DFT results

Calculations on marcasite LiO$_2$ (Pnnm) with DFT (r2SCAN) yield a formation enthalpy of -0.99 eV/atom.
Calculations on Er$_5$Al (C2/m) with r2SCAN+rVV10, with independent particles yield an extinction coefficient k of the film at 365 nm of 2.80 and a film n at 365 nm of 1.88.
With r2SCAN+rVV10, we obtain for NiVTe$_2$ (Pmna) a formation enthalpy of -0.41 eV/atom.
With anisotropic Eliashberg theory in r2SCAN, we obtain for Sc$_4$Se$_3$S (R-3m) (spin-orbit: if heavy) an anisotropic Eliashberg T$_c$ (r2SCAN, with any spin-orbit correction) of 3.4 K.
With r2SCAN+rVV10, we obtain for Mg$_3$HgSe$_4$ (P-43m) a crystal density of 4.58 g/cm3, an E$_{hull}$ (compound itself excluded from the hull) of 31 meV atom⁻¹ and an atomization energy per atom of 3.26 eV/atom.
Calculations on Sb$_2$S$_3$ (Pnma) with r2SCAN+rVV10 yield a lattice contribution to the thermal conductivity along a at 300 K (Boltzmann transport, r2SCAN functional) of 0.57 W/mK, a κ$_{ph}$(300 K) parallel to b from the Peierls–Boltzmann equation at the r²SCAN level of 2.65 W/mK, a phonon thermal conductivity along the c axis at 300 K from r2SCAN Boltzmann transport calculations of 0.87 W/mK, a κ-weighted median phonon MFP (r2SCAN, BTE, 300 K) of 13.6 nm, an average LTC at 300 K excluding isotope scattering, from r2SCAN Boltzmann transport calculations of 1.37 W/mK and a Γ$_{4ph}$/Γ$_{total}$ of heat-carrying phonons at 300 K (r2SCAN, BTE) of 14.0 %. As measured, it has a thermal conductivity of 1.3 W/(m K) (300 K).
With Boltzmann equation in r2SCAN+rVV10, we obtain for AuGaTeS (Cc) a coherence fraction κ$_C$/(κ$_P$ + κ$_C$) at 300 K from r2SCAN BTE calculations of 10.81 %, a highest-to-lowest directional ratio of lattice thermal conductivity κ$_l$ at 300 K obtained by solving the BTE with r2SCAN force constants of 2.50, a 300 K lattice thermal conductivity (LTC) in the lowest-κ direction from r2SCAN Boltzmann transport calculations of 0.45 W/mK, a mean ratio of phonon line width to phonon frequency at 300 K (DFT-BTE, r2SCAN) of 7.95 % and an isotropic average of the lattice thermal conductivity tensor at 300 K (Boltzmann transport, r2SCAN meta-GGA) of 0.72 W/mK.
With r2SCAN+DMFT at 600 K with a fixed double counting, we obtain for Mn$_3$Pt$_5$ (Cmmm) a DMFT-calculated visible light transmission (VLT) through a 10 nm metal layer of 15 %, a computed paramagnetic-state gap in the dynamical mean-field theory calculation of optical properties of 0.0 eV, a DMFT optical conductivity integrated up to 0.5 eV, normalized to the band-structure value of 52 %, a DMFT-calculated linear absorption coefficient for 5000 nm light of 35.4 per μm, a R(5000 nm) from DMFT of 87 % and a solar-weighted absorptance of a smooth, flat surface from dynamical mean-field theory of 31.8 %.
With OFR2, we obtain for CoSn$_2$ (I4/mcm) a volume of 17.8 Å3/atom. In experiments on CoSn2 (I4/mcm), the volume is 18.42 Å³/atom (diffraction).
Calculations on YNiF5 (C2/c) with r2SCAN+U yield a magnetic moment of 0.00 μB per atom.
With DFT (r2SCAN), we obtain for Y$_4$GeS$_3$ (Cmmm) an incompressibility of 87 GPa.
Calculations on Sc$_2$RhIn (Fm-3m) with r2SCAN+rVV10 yield a width of the spectral range with hyperbolic behavior of 0.00 eV, a CIELAB chroma of 17, a lightness in CIE L*a*b* colour space of 62, a CIELAB a* of 0.00, a b* component in CIE L*a*b* color space of -17 and a minimum ħω_p over polarizations of 4.91 eV.